When Mg2SnSiO6 (R3) (+1.5% uniaxial strain along [0001]) is calculated with MACE-MPA-0 (machine-learned potential), the average volume per atom is 10.5 Å^3/atom.
We ran MACE-MPA-0 (machine-learned potential) on BAlP2 (P-4m2) and found that its average volume per atom is 15.8 Å^3/atom.
When niobium phosphide (I41md, #109) (ε_[001] = -1%, uniaxial) is calculated with LDA, the average volume per atom is 15.4 Å^3/atom.
In experiments on Ag2Te (P21/c), the volume is 22.61 Å³/atom (diffraction). When antifluorite silver telluride is calculated with GGA-PBE, the average volume per atom is 25.4 Å^3/atom.
We ran MACE-MPA-0 (machine-learned potential) on AgCoNi (P3m1, #156) (ε_[0001] = -0.75%, uniaxial) and found that its average volume per atom is 13.4 Å^3/atom.
In experiments on CK (C2/m), the volume is 32.07 Å³/atom (diffraction). We ran LDA on CK (Immm, #71) and found that its average volume per atom is 24.1 Å^3/atom.
When Al2HfO6Sn (P4/mmm, #123) (at 2 GPa) is calculated with GGA-PBE, the average volume per atom is 10.2 Å^3/atom.
Experiment gives unstrained CdTe (F-43m) a volume of 34.01 Å³/atom (diffraction). When wurtzite CdTe (P63mc) (-1.5% uniaxial strain along [0001]) is calculated with bond-order (force field), the average volume per atom is 33.9 Å^3/atom.
When Ag2ZnGeS4 (I-42m) is calculated with GGA-PBE, the average volume per atom is 22.0 Å^3/atom.
When GeSc2Te4 (R-3m, #166) is calculated with rVV10, the average volume per atom is 30.1 Å^3/atom.
In experiments on WS2 (P63/mmc), the volume is 17.68 Å³/atom (diffraction). We ran rev-vdW-DF2 on 2H-WS2 (P63/mmc) and found that its average volume per atom is 18.0 Å^3/atom.
In experiments on SrSnO3 (Pnma) at ambient pressure, the volume is 13.07 Å³/atom (diffraction). When cubic perovskite strontium stannate (at 4 GPa) is calculated with PET-OMat-S (machine-learned potential), the average volume per atom is 13.5 Å^3/atom.
When MoSTe (P63mc, #186) is calculated with vdW-DF2, the average volume per atom is 24.8 Å^3/atom.
We ran rigid-ion Morse (force field) on Mg4MnO5 (I4/mmm, #139) (biaxial ε∥ = -2%, (001) plane) and found that its average volume per atom is 9.6 Å^3/atom.
When ordered Cd0.75Hg0.25Te (Cm, #8) is calculated with GGA-PBEsol, the average volume per atom is 34.3 Å^3/atom.
In the lab, unstrained Li2Te (Fm-3m) shows a volume of 22.93 Å³/atom (diffraction). When antifluorite Li2Te (Fm-3m) (-4.5% uniaxial strain along [001]) is calculated with GGA-PBE, the average volume per atom is 22.5 Å^3/atom.